Crystal	Symmetry	Case	expt.	Theory	Remark	V/N [Å³ per atom]
inverse Heusler Mn₂RuSn	F4̄3m	biaxially strained by -1.5% in the (111) plane	-	DFT-HSE06	-	16
Pd5 Sb1 Ti1	P4/mmm	-	-	WC	-	17
C6 Mn2 N6 Ru1	P3̄1m	-	-	N12	not the ground state	14
Br4 Cs1 O1 Ta1	C2	-	-	SevenNet-0 (machine-learned potential)	-	33
Ca2PbSe3	P-3m1	-	-	DFT-r2SCAN	-	27
pyrochlore-type Sc₂Si₂O₇	-	-	Sc2Si2O7 (C2/m): volume = 11.47 Å³/atom (diffraction)	DFT-r2SCAN	-	9
Cs4TlI3Cl2	P1	-	-	PET-OMat-S (machine-learned potential)	-	52
B2NP	R3m	+1.5% biaxial strain in the (0001) plane	-	SevenNet-l3i5 (machine-learned potential)	-	9
In2 La2 N7 Sc3	R3m	-	-	DFT-PBEsol	-	13
As2 Cs3 Cu2 Rb1	Pm	-	-	vdW-DF2	-	37
NiAs-type NbS	P63/mmc	-	volume = 15.42 Å³/atom (diffraction)	vdW-DF-cx	-	15
Li1 Na1 Rb2 Se2	P4̄m2	-	-	r²SCAN-L	-	28
cristobalite-type AlPO4	I-4	+1.5% uniaxial strain along [100]	unstrained AlPO4 (P3221): volume = 12.88 Å³/atom (298 K, diffraction)	PET-MAD-S 1.6 (machine-learned potential)	-	16
Cs2CN2	C2/m	-	-	r²SCAN0	-	24
Al1 Ni2 Si1	Fm3̄m	-	-	DFT-PBEsol	-	11
Ba6ZrSe8	Fm-3m	-	-	DFT-r2SCAN	-	37
orthorhombic CaGeO₃ perovskite	-	biaxially strained by -1.5% in the (100) plane	unstrained CaGeO3 (Pnma): volume = 10.32 Å³/atom (diffraction)	DFT-PBEsol	-	10
3C-SiC	F4̄3m	-	volume = 10.35 Å³/atom (diffraction)	CAM-B3LYP	-	10
CuSnBi	F-43m	-	-	DFT-r2SCAN	-	24
Ca4 Pd1	Pm3̄m	-	-	HISS	-	38
ordered PbS₀.₆Se₀.₄	Immm	-	-	DFT-PBEsol	-	27
AlB2-type MgB₂	-	-	volume = 9.68 Å³/atom (diffraction)	SCAN+rVV10	-	9
LiGeNO	Pmmn	-	-	DFT-HSE06	-	9
Be3Hg2ZnS6	P3m1	-	-	PET-OMAD-S (machine-learned potential)	-	18
chalcopyrite CuBSe₂	-	biaxially strained by -1.5% in the (100) plane	-	PET-OMat-S (machine-learned potential)	-	17
I2 K1 Tl1	R3m	+1.5% uniaxial deformation along [112̄0]	-	SG4	-	43
As2 Bi3 La6 Sb1	C2/m	under an applied pressure of 6 GPa	-	PET-MAD-S 1.6 (machine-learned potential)	-	31
Bi4 Ge1 Te7	P3̄m1	-2.4% uniaxial deformation along [112̄0]	-	GFN1-xTB (tight binding)	-	29
TaS	Cm	-	-	HSE12s	-	16
Sc1 Zr4	I4/m	-	-	r²SCAN+SOC	-	23
Ca1 Nb2 O6	C2/m	-	Ca1 Nb2 O6 (Pbcn): volume = 12.41 Å³/atom (diffraction)	DFT-PBEsol	-	14
Al1 Ba1 Ga1 Se4	Ama2	-1.5% uniaxial deformation along [001]	-	PET-OMat-S+D3(BJ) (machine-learned potential)	-	28